First-principles data

Task: estimate the HSE06 result for La8P4Se2S [C2/m] (-1.6% uniaxial strain along [010]).
Answer: theoretical band gap 0.00 eV

Q: What does MACE-MPA-0 (machine-learned potential) give for Pb<sub>2</sub>Cd<sub>3</sub>SeTe<sub>4</sub> [I4mm] (external pressure of 4.5 GPa)?
A: The volume is 28.2 A^3/atom.

Q: What does vdW-DF2 give for La<sub>3</sub>Cu<sub>3</sub>Sb<sub>4</sub> [I-43d] (ε<sub>biax</sub> = +1.5% in the (110) plane)?
A: The volume is 27.5 A^3/atom.

Task: estimate the LDA result for strontium sulfite [P2<sub>1</sub>/m].
Answer: hole eff. mass (directional harmonic avg.) 1.998 m0

Task: estimate the HISS result for PdCo<sub>3</sub>SiGe<sub>3</sub> [Cm] (ε<sub>biax</sub> = -1.6% in the (100) plane).
Answer: volume 12.9 A^3/atom

Task: estimate the PET-MAD-S 1.6 (machine-learned potential) result for MgTaPd<sub>2</sub> [Cmmm].
Answer: ΔH<sub>f</sub> -0.41 eV per atom

Task: estimate the PBEsol result for MgPb<sub>3</sub>S<sub>4</sub> [C2/m] (ε<sub>biax</sub> = -1% in the (001) plane).
Answer: electron band mass 0.24 m0

Q: What does HSE06+D3(BJ) give for zinc selenate [I4<sub>1</sub>/a] (ε_[100] = +1.5%, uniaxial)?
A: The theoretical lowest direct bandgap is 4.270 eV and the median of the optical transition energies is 11.31 eV.

Task: estimate the AM05 result for Mn<sub>2</sub>PtPd [Pmmm] (remark: not the ground state).
Answer: density of states within about 0.2 eV of the Fermi energy 0.467 states/eV per atom, Fermi velocity averaged over the Fermi surface 5.283 10⁵ m/s, spin polarisation near the Fermi level -29.55 % and largest local spin magnetic moment μ<sub>spin</sub> 3.813 μB
Experimentally, Mn2PtPd (L1_0 (CuAu-I type), Pt/Pd disordered, P4/mmm) has an ordered moment of 4.093 μB (for Mn, 296 K, neutron powder diffraction).

Task: estimate the HSE06 result for Ca<sub>2</sub>Pb<sub>3</sub>O<sub>8</sub> [C2/m].
Answer: density 6.975 g cm⁻³, ⟨d<sub>NN</sub>⟩ 2.183 Å, a-axis lattice constant 11.54 Å, unit-cell edge length b 6.605 Å, c-axis length 5.543 Å and conventional unit-cell parameter β 110.8 °

Q: What does PBEsol give for cubic double perovskite barium ferromolybdate (ε<sub>biax</sub> = -1.6% in the (110) plane)?
A: The density of states within about 0.2 eV of the Fermi energy is 0.181 states/eV per atom, the spin polarisation near the Fermi level is -99.80 %, the largest local spin magnetic moment μ<sub>spin</sub> is 3.683 μB, the strain energy is 6.726 meV/atom and the average of the two in-plane principal stresses (tension taken as positive) is -5.089 GPa.
Measurements on Ba2FeMoO6 (Fm-3m) find an ordered moment of 4.1 μB (for Fe, give or take 0.1, at 10 K, by neutron diffraction, on a powder).

Task: estimate the DD-r²SCANH result for Sr3Sc4O9 [R3].
Answer: theoretical band gap 5.97 eV

Q: What does r²SCAN+D3(BJ) give for K<sub>2</sub>SrPbI<sub>6</sub> [Fm-3m] (remark: doubtful: it includes the strain energy of another functional's geometry)?
A: The ΔH<sub>f</sub> is -1.60 eV per atom.

Q: What does r2SCAN give for C15b MgLaNi<sub>4</sub> (+3% equibiaxial strain in (001), other strain components zero)?
A: The density of states within about 0.2 eV of the Fermi energy is 0.924 states/eV per atom, the strain energy is 19.09 meV/atom and the average of the two in-plane principal stresses (tension taken as positive) is 6.764 GPa.

Q: What does PBEsol give for TaNiGe [Pnma]?
A: The density of states within about 0.4 eV of the Fermi energy is 0.548 states/eV per atom.

Task: estimate the rSCAN result for Nb<sub>2</sub>CN [P-3m1].
Answer: volume 10.9 A^3/atom